Calculated properties

compound	symmetry	functional	remark	result	observed
CuW2O6	Immm	r²SCAN+U	-	maximum local magnetic moment 0.34 μ_B; J_s 0.11 T; magnitude of the spin polarization at the Fermi level 88 %; lowest energy among non-FM spin configurations, referenced to FM 5 meV per magnetic atom	-
CaMnSi	P4/nmm	r²SCAN+rVV10	-	maximum local magnetic moment 3.72 μ_B; J_s 0.00 T; lowest energy among non-FM spin configurations, referenced to FM -299 meV per magnetic atom	ordered moment = 3.3 μB (for Mn, roughly, by neutron diffraction)
LiV7O16	Pm	r2SCAN	the magnetic order is undecided	maximum local magnetic moment 1.07 μ_B; J_s 0.17 T; magnitude of the spin polarization at the Fermi level 100 %; lowest energy among non-FM spin configurations, referenced to FM 2 meV per magnetic atom	-
Gd6O(CO3)6(OH)4	P3	r2SCAN	the magnetic order is undecided	maximum local magnetic moment 6.89 μ_B; J_s 0.40 T	-
Na2La2V2SiO10	I4/mmm	r2SCAN	-	maximum local magnetic moment 0.67 μ_B; J_s 0.00 T; lowest energy among non-FM spin configurations, referenced to FM -63.9 meV per magnetic atom	-
Y7Sc4ReN12	P3m1	r²SCANh	the magnetic order is undecided	maximum local magnetic moment 1.18 μ_B; J_s 0.07 T; lowest energy among non-FM spin configurations, referenced to FM -4 meV per magnetic atom	-
Lu2Zr11C12	P-3	r2SCAN	the magnetic order is undecided	maximum local magnetic moment 0.02 μ_B; J_s 0.01 T; magnitude of the spin polarization at the Fermi level 2 %	-
Sr3Ru8O18	C2/m	r2SCAN	-	maximum local magnetic moment 1.42 μ_B; J_s 0.24 T; magnitude of the spin polarization at the Fermi level 95 %; lowest energy among non-FM spin configurations, referenced to FM -11 meV per magnetic atom	-
CaMo2SiO4(PO4)2	C2/c	rev-vdW-DF2	the magnetic order is undecided	maximum local magnetic moment 0.98 μ_B; J_s 0.19 T; magnitude of the spin polarization at the Fermi level 100 %; lowest energy among non-FM spin configurations, referenced to FM 3 meV per magnetic atom	-
Mn8Pd15Ge8H	F-43m	r2SCAN	-	maximum local magnetic moment 4.06 μ_B; J_s 0.84 T; magnitude of the spin polarization at the Fermi level 23 %; lowest energy among non-FM spin configurations, referenced to FM 14 meV per magnetic atom	-
V7Hg2	I4/mmm	r2SCAN	-	maximum local magnetic moment 1.86 μ_B; J_s 0.00 T; magnitude of the spin polarization at the Fermi level 0.00 %; lowest energy among non-FM spin configurations, referenced to FM -55.5 meV per magnetic atom	-
MnNiAl2	P4/mmm	r2SCAN	-	maximum local magnetic moment 3.00 μ_B; J_s 0.65 T; magnitude of the spin polarization at the Fermi level 7 %; lowest energy among non-FM spin configurations, referenced to FM 12 meV per magnetic atom	Ni0.5Mn0.5Al (alloy, Pm-3m): saturation moment per atom = 0.385 μB (4 K, vibrating sample magnetometry)
2H-tantalum ditelluride	P63/mmc	r²SCAN+rVV10	-	maximum local magnetic moment 0.45 μ_B; J_s 0.00 T; lowest energy among non-FM spin configurations, referenced to FM -12 meV per magnetic atom	-
Mn3Co4Si	I4/mmm	r2SCAN	-	maximum local magnetic moment 3.13 μ_B; J_s 1.70 T; magnitude of the spin polarization at the Fermi level 100 %; lowest energy among non-FM spin configurations, referenced to FM 107 meV per magnetic atom	-
TaTeS	P-3m1	optB86b-vdW	the magnetic order is undecided	maximum local magnetic moment 0.08 μ_B; J_s 0.04 T; magnitude of the spin polarization at the Fermi level 6 %; lowest energy among non-FM spin configurations, referenced to FM 1 meV per magnetic atom	-
RbSr7Cu4(AsO4)7(SO4)	Pm	r²SCAN+U	-	maximum local magnetic moment 0.70 μ_B; J_s 0.00 T; lowest energy among non-FM spin configurations, referenced to FM -10.2 meV per magnetic atom	-